Simulation summary

| Compound | Symmetry | System | Theory | Volume [Å^3/atom] | expt. |
|---|---|---|---|---|---|
| orthorhombic SrPtSiGe$_2$ | Fmm2, orthorhombic | - | HSE06 | 19.7 | - |
| rhombohedral Zn$_6$HgS$_6$Se | R3m, rhombohedral | - | HSE06 | 21.2 | - |
| tetragonal Hf$_2$GaSb$_3$ | P$\bar{4}$m2, tetragonal | at 6 GPa | PBEsol | 20.4 | - |
| L10 AuCu | P4/mmm, tetragonal | - | EAM (force field) | 14.4 | volume = 14.39 Å³/atom (diffraction) |
| cubic LuAu$_5$ | F$\bar{4}$3m, cubic | - | AM05+U | 18.6 | - |
| orthorhombic PdAuCuIn | Pmmm, orthorhombic | - | TPSS | 16.0 | - |
| MgYCuP2 | Cm | - | r2SCAN | 18.9 | - |
| tetragonal VCo$_2$Zn | P4/mmm, tetragonal | - | LDA | 11.0 | - |
| cubic WTi | Fd$\bar{3}$m, cubic | - | PBEsol | 15.7 | - |
| rhombohedral Ga$_7$Sb$_5$As$_2$ | R3m, rhombohedral | - | PBEsol | 26.9 | - |
| monoclinic ordered Y$_2$Hf$_{0.5}$Zr$_{0.5}$N$_3$ | C2/m, monoclinic | (001) in-plane biaxial strain of -1.2% | HSEsol+SOC | 12.9 | - |
| Ti2MoZr6N3 | C2/m | -2% uniaxial strain along [010] | PET-MAD-S 1.6 (machine-learned potential) | 16.7 | - |
| tetragonal ReAlPb | P4/nmm, tetragonal | - | r2SCAN-L | 19.6 | - |
| rhombohedral Mg$_3$Zr$_2$ | R$\bar{3}$m, rhombohedral | (0001) in-plane biaxial strain of +3% | HSE06 | 24.7 | - |
| Ba2Ag2SeTeF2 | P4mm | +1.5% biaxial strain in the (100) plane | r2SCAN+D3(BJ)-ATM | 23.9 | - |
| BeZn4Se3Te2 | Imm2 | -0.5% uniaxial strain along [010] | r2SCAN | 23.8 | - |
| cubic Li$_3$N | Pm$\bar{3}$m, cubic | uniaxial strain ε = -1.5% along [001] | LDA | 14.1 | unstrained Li3N (P6/mmm): volume = 11.36 Å³/atom (diffraction) |
| zinc-blende Si$_{0.5}$Ge$_{0.5}$ | F$\bar{4}$3m, cubic | (111) in-plane biaxial strain of +0.5% | SevenNet-l3i5 (machine-learned potential) | 22.0 | - |
| rhombohedral ordered In$_{0.8}$Al$_{0.2}$P$_{0.4}$As$_{0.6}$ | R3m, rhombohedral | - | PBEsol | 25.9 | - |
| CeCoSi2 | Cmcm | - | PET-OMat-S (machine-learned potential) | 16.8 | - |
| rock-salt InAs | Fm$\bar{3}$m, cubic | (001) in-plane biaxial strain of +2% | r2SCAN+SOC | 23.7 | unstrained InAs (F-43m): volume = 27.79 Å³/atom (diffraction) |
| orthorhombic BaZnO$_2$ | Cmcm, orthorhombic | at 10 GPa | PBEsol | 14.0 | BaZnO2 (P3121) at ambient pressure: volume = 16.84 Å³/atom (diffraction) |
| trigonal TaCrC | P3m1, trigonal | - | AM05 | 11.6 | - |
| tetragonal TaMo$_2$ | P4/nmm, tetragonal | - | r2SCAN | 16.4 | - |
| monoclinic AlSn$_2$GeC$_3$N | Pm, monoclinic | - | HISS | 13.3 | - |
| monoclinic WOBr$_3$ | C2/m, monoclinic | uniaxial strain ε = +2% along [100] | r2SCAN+rVV10 | 25.2 | - |
| tetragonal ordered GaAs$_{0.8}$Sb$_{0.2}$ | I$\bar{4}$, tetragonal | - | r2SCAN | 23.9 | - |
| Ti4ZnInO2 | P-6m2 | - | PET-OMAD-S (machine-learned potential) | 13.3 | - |
| monoclinic AlTaO$_4$ | P2/c, monoclinic | - | BLYP | 10.6 | AlTaO4 (C2/m): volume = 11.73 Å³/atom (diffraction) |
| AuAg2In | Pmmm | - | OFR2 | 17.9 | - |
| tetragonal CdMgPt$_2$Al | I$\bar{4}$m2, tetragonal | - | optPBE-vdW | 18.7 | - |
| tetragonal Nb$_3$C$_2$ | P4/mbm, tetragonal | - | PBEsol | 11.8 | - |